Calculated properties

## Ba3MgNb2O9 in P-3m1
B3LYP results
volume per atom: 14.0 Å3/atom
measured: volume = 13.64 Å³/atom (diffraction)

## GdRh2Si2 in I4/mmm
PBE results
unit cell dimension a: 4.071 angstrom
cell parameter along the c axis: 10.061 angstrom
measured: a = 4.042, c = 9.986 Å (ThCr2Si2-type tetragonal, powder X-ray diffraction)

## Sc5Ga3 in P63/mcm
LDA results
unit cell dimension a: 7.916 angstrom
cell parameter along the c axis: 5.776 angstrom
measured: a = 8.067, c = 6.036 Å (Si3Mn5 type)

## zinc-blende CdSe in F-43m
r2SCAN results
unit cell dimension a: 6.131 angstrom
measured: a = 6.05 Å (sphalerite, 298 K)

## 1T-NiTe2
BLYP results
formation enthalpy: -0.14 eV atom⁻¹
measured: formation enthalpy = -21 kcal/mol, or -0.304 eV/atom (298 K)

## monoclinic GeP
r2SCAN results
unit cell dimension a: 16.360 angstrom
lattice constant b: 3.635 angstrom
cell parameter along the c axis: 9.626 angstrom
unit-cell angle β: 106.66 degrees
measured: a = 15.195, b = 3.634, c = 9.194 Å (single crystal, single-crystal X-ray diffraction, on the paper's own axes)

## ScAg2 in I4/mmm
revPBE results
unit cell dimension a: 3.600 angstrom
cell parameter along the c axis: 9.050 angstrom
measured: a = 3.519, c = 8.992 Å (MoSi2 type)

## CsBiGeS4 in P21/c
PBEsol results
formation enthalpy: -0.68 eV atom⁻¹

## Ta3N5 in Cmcm
HSE06+D3 results
unit cell dimension a: 3.848 angstrom
lattice constant b: 10.178 angstrom
cell parameter along the c axis: 10.202 angstrom
measured: a = 3.893, b = 10.264, c = 10.264 Å (diffraction, on the paper's own axes)

## CuHg(SeO3)2 in P21/c
r2SCAN+rVV10 results
volume per atom: 14.3 Å3/atom
measured: volume = 14.51 Å³/atom (293 K, diffraction)

## sulvanite Cu3NbSe4
HSEsol results
formation enthalpy: -0.65 eV atom⁻¹

## chalcopyrite CdSnAs2 in I-42d, on the HSE06 structure
G₀W₀@HSE06 results
computed lowest direct bandgap: 0.24 eV
measured: band gap = 0.26 eV (chalcopyrite)

## KBO2 in R-3c
PET-OMATPES (a learned potential that was trained on r2SCAN), at its own relaxed structure and not DFT's results
volume per atom: 14.1 Å3/atom
measured: volume = 14.37 Å³/atom (diffraction)

## otavite (CdCO3) in R-3c
LDA results
computed bandgap energy: 2.99 eV

## CsCl-type HfRh
PET-OMATPES (a learned potential that was trained on r2SCAN), at its own relaxed structure and not DFT's results
formation enthalpy: -0.90 eV atom⁻¹
measured: formation enthalpy = -191.6 kJ/mol (experimental value quoted from Topor and Kleppa)

## OsGe2 in C2/m
HSE06 results
volume per atom: 15.5 Å3/atom